Simulation summary

Q: What does PET-OMat-S+D3(BJ) (machine-learned potential) give for tetragonal AgAsIn₂Te₂ in I4̄m2, #119?
A: The cell volume per atom is 31.7 Å³/atom.

Task: estimate the GGA-PBEsol result for monoclinic AsLi₃SSe₃ in Cm, #8.
Answer: cell volume per atom 22.4 Å³/atom

Q: What does HSE06 hybrid DFT give for cubic F₆GeK₂?
A: The cell volume per atom is 16.1 Å³/atom.
In experiments on F6GeK2 (P-3m1), the volume is 14.13 Å³/atom (diffraction).

Task: estimate the rev-vdW-DF2 result for monoclinic NbPtS₂Se₂ in Cm, #8 (remark: doubtful: it relaxed to a cell whose proportions differ from the given one's by over 8%).
Answer: cell volume per atom 20.4 Å³/atom

Q: What does r2SCAN meta-GGA give for trigonal AuCuSn₂ in P3̄m1, #164?
A: The cell volume per atom is 20.8 Å³/atom.

Q: What does PET-OMAD-S+D3(BJ) (machine-learned potential) give for rhombohedral BiKSSe in R3m, #160?
A: The cell volume per atom is 26.8 Å³/atom.

Task: estimate the GGA-PBEsol result for triclinic CoW in P1̄, #2.
Answer: cell volume per atom 12.7 Å³/atom

Q: What does CHGNet 0.3.0 (machine-learned potential) give for rhombohedral F₆RhSr in R3̄m, #166?
A: The cell volume per atom is 13.7 Å³/atom.

Q: What does GGA-PBEsol give for SrPdO3 in Cmcm?
A: The cell volume per atom is 12.1 Å³/atom.

Task: estimate the HSE06 hybrid DFT result for orthorhombic CuSn₄ in Ccce, #68.
Answer: cell volume per atom 24.0 Å³/atom

Q: What does SevenNet-0 (machine-learned potential) give for rhombohedral Ga₂PdSc₄Zn in R3̄m, #166?
A: The cell volume per atom is 18.8 Å³/atom.

Q: What does HSE06 hybrid DFT give for tetragonal Rh₂ScSn in P4/mmm, #123?
A: The cell volume per atom is 16.4 Å³/atom.

Q: What does r2SCAN+D4 give for monoclinic Be₂Mg₄SSe₂Te₃ in Cm, #8?
A: The cell volume per atom is 25.5 Å³/atom.

Q: What does MACE-MPA-0 (machine-learned potential) give for monoclinic GeO₈Si₂Zr in Pm, #6?
A: The cell volume per atom is 9.7 Å³/atom.

Q: What does r2SCAN meta-GGA give for tetragonal Ga₂Mn₅Zn in I4/mmm, #139 (remark: doubtful)?
A: The cell volume per atom is 14.2 Å³/atom.

Q: What does WC give for hexagonal NaO in P6̄m2, #187?
A: The cell volume per atom is 12.8 Å³/atom.
Experimentally, NaO (P-62m) has a volume of 12.40 Å³/atom (diffraction).

Task: estimate the PET-MAD-S 1.6 (machine-learned potential) result for monoclinic AsCuFr in C2/m, #12.
Answer: cell volume per atom 31.9 Å³/atom

Task: estimate the OFR2 result for tetragonal CrO₄Pb in I4₁/a, #88.
Answer: cell volume per atom 13.8 Å³/atom
In experiments on CrO4Pb (P21/c), the volume is 14.67 Å³/atom (diffraction).

Task: estimate the r2SCAN meta-GGA result for trigonal GeNi₄SiSr₂ in P3̄m1, #164.
Answer: cell volume per atom 18.7 Å³/atom

Q: What does r2SCAN meta-GGA give for KAg3ClF5 in Pm?
A: The cell volume per atom is 17.8 Å³/atom.

Task: estimate the PET-MAD-S 1.6+D3(BJ) (machine-learned potential) result for monoclinic Br₅Cs₂Tl₃ in C2/m, #12.
Answer: cell volume per atom 40.7 Å³/atom

Q: What does GGA-PBEsol give for NbRhAu in I4mm?
A: The cell volume per atom is 16.0 Å³/atom.

Q: What does GGA-PBEsol give for hexagonal Ge₃NiY₂ in P6/mmm, #191?
A: The cell volume per atom is 19.1 Å³/atom.

Task: estimate the GGA-PBEsol result for BaPbSr2Hf2S8 in Amm2.
Answer: cell volume per atom 25.5 Å³/atom

Q: What does GGA-PBEsol give for ScSbO4 in P21/c?
A: The cell volume per atom is 11.8 Å³/atom.

Q: What does SevenNet-0 (machine-learned potential) give for cubic MnMoV₂ in F4̄3m, #216?
A: The cell volume per atom is 13.5 Å³/atom.

Q: What does GGA-PBEsol give for orthorhombic Au₂InSb in Pmmn, #59?
A: The cell volume per atom is 22.4 Å³/atom.

Q: What does PET-OMat-S (machine-learned potential) give for hexagonal Sn₂V in P6₂22, #180?
A: The cell volume per atom is 19.8 Å³/atom.
Measurements on Sn2V (Fddd) find a volume of 20.24 Å³/atom (diffraction).

Q: What does GGA-PBEsol give for Ba3SrSn2Te6 in P1?
A: The cell volume per atom is 38.1 Å³/atom.

Task: estimate the GGA-PBEsol result for HgMgZn2Te4 in Pm.
Answer: cell volume per atom 30.7 Å³/atom

Q: What does HSE06 hybrid DFT give for cubic BiNa₂Rb in Fm3̄m, #225?
A: The cell volume per atom is 32.4 Å³/atom.

Task: estimate the r2SCAN meta-GGA result for Ba4Cu2O4IClBr2 in Amm2.
Answer: cell volume per atom 23.8 Å³/atom